Simulation summary

Calculations on NaYBi$_6$ in #123 with RPBE yield an electronic density of states near the Fermi level (within about 0.2 eV) of 0.478 states/eV per atom.
Calculations on Sr$_2$HfSnO$_6$ in #87 (-1.5% biaxial strain in the (001) plane) with DFT-PBEsol yield an E$_{strain}$ of 6.048 meV per atom and a direction-averaged in-plane stress σ$_{ip}$ (positive for tension) of -4.657 GPa.
With DFT (LDA), we obtain for S2Se2VW in No. 156 ((0001) in-plane biaxial strain of +2.4%) an electronic density of states near the Fermi level (within about 0.2 eV) of 0.446 states/eV per atom, a spin polarization P close to the Fermi level of -31.85 % and a maximum spin magnetic moment on a single atom of 0.496 μ_B.
With DFT-PBE, we obtain for TiVC$_2$ in #166 (on the lattice of TiTaC2) a calculated energy band gap of 0.00 eV.
With mBJ, we obtain for SiGe$_2$N$_4$ in #160 a calculated smallest valence-to-conduction band gap at the same k-point of 3.221 eV.
With vdW-DF-cx, we obtain for HfTi$_2$MoN$_4$ in #156 (at 6 GPa) an electronic density of states near the Fermi level (within about 0.2 eV) of 0.548 states/eV per atom.
With DFT-PBEsol, we obtain for MnFe$_5$Ni$_6$ in #123 an electronic density of states near the Fermi level (within about 0.4 eV) of 0.943 states/eV per atom, a spin polarization P close to the Fermi level of -7.84 % and a maximum spin magnetic moment on a single atom of 2.521 μ_B.
Calculations on InAlN$_2$ in #156 (at 6 GPa) with DFT-PBE (remark: doubtful) yield an average electronic part of the relative permittivity of 6.260.
As measured, SiC (3-layer polytype, F-43m) at ambient pressure has a highest zone-centre phonon of 795 cm⁻¹ (Raman). Calculations on 4H-SiC in P63mc (at 6 GPa) with DFT-PBE (remark: without LO-TO splitting) yield a highest optical phonon frequency at Γ of 920 cm-1.
Calculations on Ni2GeSi in P21/m (+0.8% biaxial strain in the (100) plane) with DFT-r2SCAN yield a calculated energy band gap of 0.00 eV.
Calculations on CuLi$_2$F$_3$ in #71 (at 4.5 GPa) with PBE+D3(BJ) yield a conduction-band effective mass of 0.72 m0.
Calculations on Nb$_4$V$_2$C$_3$N$_3$ in #156 (+2% biaxial strain in the (11-20) plane) with DFT-PBEsol yield an out-of-plane strain ε$_⊥$ for the (11$\bar{2}$0) orientation of -1.587 %.